formula & symmetry & case & theory & formation energy [eV/atom] & experiment \\
\hline
Ba$_{4}$SnS$_{5}$ & I4/mmm & - & hybrid DFT (HSE06) & -1.89 & - \\
Lu$_{3}$RuH$_{8}$ & Pm$\bar{3}$m & - & DFT-PBE & -0.39 & - \\
CaPtIn2 & Cmcm & - & DFT (r2SCAN) & -0.82 & - \\
ThTeS & Pnma & - & r2SCAN+rVV10 & -1.98 & - \\
SrCaSn$_{6}$ & Fm$\bar{3}$m & - & DFT (r2SCAN) & -0.36 & - \\
Ni$_{3}$PbBiS$_{2}$ & R$\bar{3}$m & - & DFT (r2SCAN) & -0.33 & - \\
Nb5Bi2 & I4/mmm & - & DFT (r2SCAN) & -0.02 & - \\
ZnSiSbAs & Cc & - & r2SCAN+rVV10 & -0.12 & - \\
BaSn$_{4}$Te$_{5}$ & R$\bar{3}$m & - & r2SCAN+rVV10 & -0.61 & - \\
Nb6GaTe & Pm-3 & - & DFT (r2SCAN) & -0.26 & - \\
calcium yttrium aluminate & I4mm & - & r2SCAN+rVV10 & -3.57 & - \\
Ca$_{3}$Ag$_{3}$TlP$_{2}$ & P$\bar{6}$2m & - & DFT-PBEsol & -0.64 & - \\
Mg3Al3C3N & P3m1 & - & DFT (r2SCAN) & -0.32 & - \\
Ca$_{4}$Cu$_{3}$H$_{12}$ & Im$\bar{3}$m & - & DFT-PBEsol & -0.40 & - \\
mercury indium selenide & Pc & - & r2SCAN+rVV10 & -0.57 & - \\
Nb$_{8}$Pd & Fmmm & - & DFT-PBEsol & -0.07 & - \\
W2SBr2 & Cmcm & - & r2SCAN+rVV10 & -0.55 & - \\
Cu5Zn4Ga & P4/mmm & - & DFT (r2SCAN) & -0.09 & - \\
NbSbO$_{4}$ & Pnna & - & DFT (r2SCAN) & -2.30 & - \\
Pb$_{3}$CdO$_{4}$ & P6$_{3}$/m & - & DFT (r2SCAN) & -1.19 & - \\
SnTe & P63/mmc & - & r2SCAN+rVV10 & -0.16 & SnTe (cubic, Fm-3m): formation enthalpy -61.1 kJ/mol \\
CsHgBi & P6$_{3}$/mmc & - & r2SCAN+rVV10 & -0.41 & - \\
Y$_{4}$GaGe$_{2}$ & I$\bar{4}$2d & - & DFT (r2SCAN) & -0.84 & - \\
RbBiHgSe$_{3}$ & Cmcm & - & r2SCAN+rVV10 & -0.68 & - \\
CsPb$_{2}$BiS$_{4}$ & R$\bar{3}$m & spin polarisation off & r2SCAN+rVV10 & -0.79 & - \\
Pd2InAl & P4/mmm & - & DFT (r2SCAN) & -0.73 & - \\
scandium oxide chloride & R$\bar{3}$m & - & r2SCAN+rVV10 & -3.35 & ScOCl (Pmmn): formation enthalpy -957.3 kJ/mol, or -3.307 eV/atom (298 K) \\
Mg$_{2}$OF$_{2}$ & P$\bar{3}$m1 & - & DFT (r2SCAN) & -3.41 & - \\
phosphoryl nitride & I2$_{1}$2$_{1}$2$_{1}$ & - & DFT (r2SCAN) & -1.28 & PON (alloy, I-42d): formation enthalpy -371.7 kJ/mol (298 K, high-temperature solution calorimetry in sodium molybdate melt) \\
SrPb$_{2}$Sn & P4/mmm & - & DFT-PBEsol & -0.41 & - \\
Cs$_{2}$NaErCl$_{6}$ & Fm$\bar{3}$m & - & r2SCAN+rVV10 & -2.54 & formation enthalpy -2405 kJ/mol, or -2.493 eV/atom (ideal cryolite (elpasolite), cubic, single crystal, 298 K, solution calorimetry with thermochemical cycle) \\
TbMgNiH$_{4}$ & P2$_{1}$3 & - & DFT (r2SCAN) & -0.41 & - \\